tungsten(IV) selenide (space group P6₃/mmc); DFT-HSE06; calculated band gap with spin-orbit coupling: 1.42 eV [expt.: WSe2 (2H, P63/mmc): band gap = 1.2 eV]